When the (100) facet of strontium bismuth antimonide Sr4BiSb (space group I4mm, No. 107) (10.0 Å film) is calculated with DFT-PBEsol, the computed bandgap is 0.0 eV.

When a (110) film of CaAu2Cd (about 7 Å thick, with Mg for the outermost Ca) is calculated with DFT (LDA), the computed bandgap is 0.0 eV.

When ordered Na0.5Li0.5Cl(110) surface (space group P4/mmm, No. 123) (13.4 Å film) is calculated with DFT-r2SCAN, the computed bandgap is 6.2 eV.

When elemental rubidium (space group Im-3m, No. 229) is calculated with optB88-vdW, the computed bandgap is 0.0 eV. In the lab, Rb (Im-3m) shows a band gap of 0 eV (a metal, no gap).

We ran PBE0@PBE on wurtzite gallium monoarsenide(11-20) surface (4.1 Å film) and found that its computed bandgap is 3.2 eV. As measured, bulk GaAs (sphalerite, F-43m) has a band gap of 1.42 eV (298 K).

When BaSr3S4 (space group Pm-3m) is calculated with DFT-HSE06, the computed bandgap is 3.3 eV.

We ran DFT-PBEsol on the titanium tantalum silicide TiTa2Si6 (space group C222, No. 21) and found that its computed bandgap is 0.0 eV.

When an ultrathin sheet of Pt1 S2 Se2 Sn1 (space group P2/m, No. 10) (1 layer) is calculated with GLLB-SC, the computed bandgap is 1.3 eV.